Crystal; Symmetry; Functional; Remark; Result; experimental value
CrLiO2; I41/amd; r²SCAN; -; volume 8.4 Å³ per atom; CrLiO2 (R-3m): volume = 8.76 Å³/atom (diffraction)
Ag3FeI6; R-3; r²SCAN+rVV10; -; calculated least direct gap 0.31 eV; -
Cl3NiTl; R-3m; HSE06; -; calculated band gap 3.92 eV; -
F4Si; P42/nmc; r²SCAN+rVV10; -; "density 2.63 g/cm³; cohesive energy 5.07 eV/atom"; F4Si (cubic, I-43m): density = 2.12 g/cm³
FMn2Sb; P4/mmm; r²SCAN+rVV10; -; "largest atomic moment 3.99 μB; magnetisation 0.00 T; size of the spin polarisation at Fermi level 0.0 %; lead of parallel spins over the best other order -152.4 meV per magnetic atom"; -
Zn2AsI; I-42d; HSE06; -; calculated least direct gap 2.30 eV; -
Fe5O12Ti3; P1; r²SCAN+U; the magnetic order is undecided; net moment 0.20 μB per atom; -
K2Na2PdH4; I4/mmm; r²SCAN+rVV10; -; energy of formation -0.28 eV per atom; -
F8TiV; P4/mmm; r²SCAN+U; -; "density 3.38 g/cm³; energy above competing phases 29 meV/atom"; -
SbCH3Cl2; P21/m; r²SCAN+rVV10; -; "density 2.77 g/cm³; energy above competing phases 64 meV/atom; cohesive energy 3.37 eV/atom"; -
O3SiSr; Cm; DD-r²SCANH with spin-orbit coupling; -; calculated band gap 8.49 eV; -
CV3; I-4; r²SCAN; -; calculated band gap 0.00 eV; -